## monoclinic Ta$_2$Nb$_5$V$_5$ [P2/m], 1/1 SL
PBEsol results
volume per atom: 16 Å3/atom

## D03 Fe3Ga [Fm-3m]
PET-OMat-S (machine-learned potential) results
volume per atom: 12 Å3/atom
observed: Fe3Ga (Pm-3m): volume = 12.67 Å³/atom (diffraction)

## cubic calcium zirconium trioxide
r²SCAN results
volume per atom: 14 Å3/atom
observed: volume = 12.99 Å³/atom (diffraction)

## monoclinic BaSrCaMgCd$_2$Sb$_2$As$_2$ [Cm], 1/1 SL
HSE06 results
volume per atom: 29 Å3/atom

## orthorhombic BaSrSn$_2$N$_4$ [P222$_1$], 2/2 SL
HSE06 results
volume per atom: 18 Å3/atom

## TaTi [P-6m2], 1 + 1 superlattice
vdW-DF3-opt1 results
volume per atom: 17 Å3/atom

## Ta3W3Au2 [R32], 1 + 1 superlattice
PBEsol results
volume per atom: 17 Å3/atom

## tetragonal europium hydride chloride [P4/nmm]
SevenNet-0 (machine-learned potential) results
volume per atom: 19 Å3/atom